First-principles data

Within DFT (PBE), SrZrIn3Sn3 (P4mm) is found to have a heat of formation of -0.25 eV/atom.
Within PET-OMat-S (machine-learned potential), tetragonal Cd3SnS2Te2 (P4/mmm, #123) (at 1 GPa) is found to have a volume per atom of 25.7 Å3/atom.
Within revPBE, a two-dimensional crystal of ordered W0.5Mo0.5Se2 is found to have an electron affinity of 3.72 eV.
Within GFN1-xTB (tight binding), a two-dimensional crystal of TiSSe (+2.4% in-plane uniaxial strain perpendicular to the shortest lattice vector, other dimensions fixed) is found to have an elastic strain energy of 2.388 meV per atom and a σ2D (uniaxial, tensile positive) of 0.996 N/m.
Within MEAM (force field), tetragonal Fe2CoNi (P4/mmm, #123) is found to have a lowest zone-centre optic mode frequency (negative when imaginary) of 197.0 1/cm.
Within DFT (PBE), trigonal TaSi3C4 (P3m1, #156) (uniaxial [0001] strain of +1.6%, laterally clamped) is found to have a ⟨dNN⟩ of 1.938 Å, a shortest Ta–neighbor distance in the first coordination shell of 2.055 Å and a longest Ta–X distance (X = first-shell neighbor) of 2.202 Å.
D022 MoAl3 was studied in DFT (PBE) (remark: without LO-TO splitting), where its ω_max(Γ) equals 366 1/cm.
Within DFT (PBE), trigonal HfTiVN3 (P3m1, #156) is found to have an electronic density of states near the Fermi level (within about 0.4 eV) of 0.523 states/eV per atom.
diamond cubic Si (Fd-3m) was studied in SevenNet-l3i5 (machine-learned potential), where its volume per atom equals 20.4 Å3/atom. As measured, it has a volume of 20.02 Å³/atom (298 K, diffraction).
hexagonal ZnTe (P6_3mc, #186) was studied in DFT (PBEsol), where its lowest zone-centre optic mode frequency (negative when imaginary) equals 44.20 1/cm.
Within DFT (PBE), trigonal LiPtO6Cl (P312, #149) is found to have a lowest zone-centre optic mode frequency (negative when imaginary) of 102.2 1/cm.
Within DFT (r2SCAN), wurtzite AlAs (P6_3mc, #186) is found to have a theoretical smallest valence-to-conduction band gap at the same k-point of 2.292 eV. Experiment gives AlAs (zincblende, F-43m) a smallest direct gap of 2.95 eV (300 K).
Within DFT (PBEsol), orthorhombic HgCuO (Cmme, #67) (same cell size and shape as InCuO) is found to have an electronic density of states near the Fermi level (within about 0.2 eV) of 0.382 states/eV per atom.
hexagonal Ni7Si4 (P-6m2, #187) (under biaxial strain of -0.5% in the (0001) plane) was studied in DFT (PBE), where its electronic density of states near the Fermi level (within about 0.4 eV) equals 0.473 states/eV per atom.
Within DFT (r2SCAN), hexagonal ordered Si0.5Ge0.5 (P6_3/mmc, #194) (remark: doubtful) is found to have an electronic density of states near the Fermi level (within about 0.2 eV) of 0.315 states/eV per atom.
Within DFT (PBE), Na2CO3 (C2/m) (+1% biaxial strain in the (010) plane) is found to have a theoretical band gap of 3.81 eV.
Within PBEsol+D3(BJ)-ATM, GaSbSe3 (Pnma) is found to have a theoretical smallest valence-to-conduction band gap at the same k-point of 0.978 eV.
orthorhombic La2AuGe3Si3 (Amm2, #38) (at 2 GPa) was studied in DFT (PBE), where its theoretical band gap equals 0.00 eV.
Within DFT (PBEsol), hexagonal Co2Si (P6_3/mmc, #194) (at 8 GPa) is found to have an a-axis lattice constant of 3.813 Å, a cell length c of 4.771 Å, a density of 8.069 g/cm³, a ⟨dNN⟩ of 2.263 Å, a shortest Co–neighbor distance in the first coordination shell of 2.201 Å and a longest Co–X distance (X = first-shell neighbor) of 2.504 Å. As measured, Co2Si (α (orthorhombic), Pnma) at ambient pressure has a density of 7.42 g/cm³.
Within DFT (PBE), tetragonal Zr5Co4Ni (P4/mmm, #123) is found to have a heat of formation of -0.32 eV/atom.
Within DFT (PBE), TaWSSe3 (P3m1) (+1.5% biaxial strain in the (0001) plane) is found to have an electronic density of states near the Fermi level (within about 0.2 eV) of 0.443 states/eV per atom.
Within rSCAN, orthorhombic ordered TaAs0.5P0.5 (Imm2, #44) (under biaxial strain of -1% in the (001) plane) is found to have a volume per atom of 16.3 Å3/atom.
Bi (Im-3m) was studied in DFT (PBE), where its electronic density of states near the Fermi level (within about 0.2 eV) equals 0.644 states/eV per atom and its mean carrier speed at the Fermi energy equals 13.73 10⁵ m/s.
rhombohedral LaLuAl2O6 (R32, #155) was studied in SevenNet-l3i5 (machine-learned potential) (remark: without LO-TO splitting), where its ω_max(Γ) equals 725 1/cm.